Calculated properties

Task: estimate the r²SCAN result for β-HgS (F-43m) (remark: doubtful).
Answer: E<sub>f</sub> -0.2 eV per atom
As measured, it has a formation enthalpy of -53.6 kJ/mol (black, cubic).

Q: What does LDA give for tetragonal urea (CH<sub>4</sub>N<sub>2</sub>O)?
A: The reciprocal of the direction-averaged inverse hole effective mass is 3.937 m_0.

Q: What does revTPSS give for AuCu<sub>5</sub>P (P4/mmm)?
A: The mean atomic volume is 13 Å³ per atom.

Task: estimate the MACE-MPA-0 (machine-learned potential) result for Ti6IrCo (I4/mmm).
Answer: bulk modulus B<sub>0</sub> 151 GPa

Task: estimate the r2SCAN+rVV10 result for MgCu<sub>2</sub>F<sub>12</sub> (P-4m2) (at a pressure of 0.5 GPa).
Answer: reciprocal of the direction-averaged inverse hole effective mass 1.878 m_0

Task: estimate the LAK result for germanium diselenide (I-42d) ((001) in-plane biaxial strain of +2.4%).
Answer: mean atomic volume 30 Å³ per atom

Task: estimate the PBEsol+DMFT result for ZnRhF<sub>6</sub> (R-3).
Answer: maximum long-time d-shell magnetic moment in the paramagnetic phase 0.916 μ_B and maximum instantaneous local moment of a d shell 1.345 μ_B

Q: What does HSE06 give for Cu<sub>3</sub>AsTe<sub>4</sub> (I-42m)?
A: The DOS near E<sub>F</sub> (about ±0.2 eV) is 0.127 states/eV per atom.

Q: What does GGA-PBEsol give for zinc silicon phosphide (Aem2) (same cell size and shape as ZnGeP<sub>2</sub>) (remark: doubtful: the gap is so narrow that the bands may be inverted)?
A: The reciprocal of the direction-averaged inverse hole effective mass is 0.465 m_0.
When unstrained ZnSiP2 (I-42d) is measured, the hole mass is 0.4 m_e (300 K, Hall effect).

Task: estimate the optPBE-vdW result for tungsten monoboride (I4<sub>1</sub>/amd) (same cell size and shape as MnB).
Answer: calculated band gap 0.0 eV
When unstrained WB (Cmcm) is measured, the band gap is 0 eV (a metal, no gap).

Q: What does DSH give for SrMg<sub>2</sub>P<sub>2</sub>O<sub>8</sub> (P-3)?
A: The calculated band gap is 9.4 eV.

Q: What does optB86b-vdW+U give for Cu<sub>2</sub>CdSiSe<sub>4</sub> (I-42m)?
A: The reciprocal of the direction-averaged inverse hole effective mass is 0.217 m_0.

Task: estimate the PBEsol+DMFT result for Fe<sub>3</sub>Al<sub>2</sub>Si (P-3m1) (+2% biaxial strain parallel to (0001), zero out-of-plane strain).
Answer: maximum long-time d-shell magnetic moment in the paramagnetic phase 0.366 μ_B, maximum instantaneous local moment of a d shell 1.666 μ_B and ratio of the quasiparticle effective mass to the band mass 1.489

Task: estimate the HSE06+D3(BJ) result for C<sub>2</sub>H<sub>5</sub>N<sub>3</sub>O<sub>3</sub> (Cc) (at a pressure of 2 GPa).
Answer: calculated minimum direct energy gap 4.734 eV

Q: What does r2SCAN+rVV10 give for MnSbS<sub>2</sub>Br (C2/m) ((001) in-plane biaxial strain of -1%)?
A: The max. atomic spin moment m<sub>s</sub> is 4.478 μ_B.

Task: estimate the GFN1-xTB (tight binding) result for Ag<sub>8</sub>Cu (P-3m1).
Answer: bulk modulus B<sub>0</sub> 110 GPa

Task: estimate the PBEsol+DMFT result for FeGaO4 (P21/c) (on the lattice of RuGaO4).
Answer: maximum long-time d-shell magnetic moment in the paramagnetic phase 2.982 μ_B and maximum instantaneous local moment of a d shell 3.233 μ_B

Task: estimate the BLYP result for Ti<sub>3</sub>TaC<sub>2</sub>N<sub>2</sub> (R-3m) (remark: doubtful: it includes the strain energy of another functional's geometry).
Answer: E<sub>f</sub> -1.4 eV per atom

Q: What does r²SCAN give for IrRhCoCu (P3m1)?
A: The magnetic moment per atom is 0.8 μB/atom.

Q: What does HSE06 give for Mn3Ge (Pm-3m) (spins parallel)?
A: The magnetic moment per atom is 2.4 μB/atom.
Measurements on Mn3Ge (D0_22, I4/mmm) find a saturation moment per atom of 0.23 μB (298 K, composition Mn3.4Ge).

Q: What does rev-vdW-DF2 give for HoSCl (Pmmn)?
A: The magnetic moment per atom is 1.3 μB/atom.

Q: What does evGW0@PBEsol give for Mo<sub>3</sub>S<sub>4</sub>Se<sub>2</sub> (Cm) (at a pressure of 2 GPa)?
A: The calculated minimum direct energy gap is 1.563 eV.

Task: estimate the SevenNet-0 (machine-learned potential) result for Zr2S3 (C2/m).
Answer: mean atomic volume 21 Å³ per atom

Task: estimate the HSE06 result for GdPt<sub>3</sub>Ge (P4mm) (remark: without LO-TO splitting).
Answer: highest Γ-point phonon frequency 300 cm-1

Task: estimate the GGA-PBEsol result for YNiSb (F-43m).
Answer: mean atomic volume 20 Å³ per atom
As measured, YNiSb (F-43m) has a volume of 20.96 Å³/atom (diffraction).

Q: What does r²SCAN give for TiTa<sub>2</sub>Al<sub>2</sub> (P4/mbm)?
A: The volumetric mass density is 9.189 g/cc, the ⟨d<sub>NN</sub>⟩ is 2.596 Å, the lattice parameter along the a axis is 6.969 Å, the c-axis length is 3.451 Å and the average distance from the Ta site to its 6 nearest neighbors is 2.692 Å.

Q: What does PET-OMat-S (machine-learned potential) give for Ga<sub>6</sub>NP<sub>5</sub> (P3m1) (remark: without LO-TO splitting)?
A: The highest Γ-point phonon frequency is 559 cm-1.

Q: What does M11 give for Ag<sub>2</sub>CdSnTe<sub>4</sub> (I-42m) ([001] axis strained uniaxially by -1%)?
A: The calculated minimum direct energy gap is 4.511 eV and the median energy of optical transitions is 8.511 eV.

Task: estimate the LDA result for MgVI<sub>4</sub> (C2/m) (spiral magnetic structure, 120° turn angle).
Answer: max. atomic spin moment m<sub>s</sub> 2.614 μ_B and energy relative to the ferromagnetically initialized solution -9.891 meV per V atom

Q: What does DSH give for face-centered cubic argon?
A: The calculated band gap is 14.7 eV.
When it is measured, the band gap is 14.16 eV (solid, 4.2 K, exciton absorption series limit).

Task: estimate the LDA (VWN) result for CaAuGa<sub>6</sub> (P4/mmm) (at a pressure of 5 GPa).
Answer: DOS near E<sub>F</sub> (about ±0.2 eV) 0.246 states/eV per atom

Q: What does HSE06 give for hexagonal tungsten carbide ([11-20] axis strained uniaxially by -3%)?
A: The mean atomic volume is 10 Å³ per atom.
In the lab, unstrained WC (P-6m2) shows a volume of 10.38 Å³/atom (diffraction).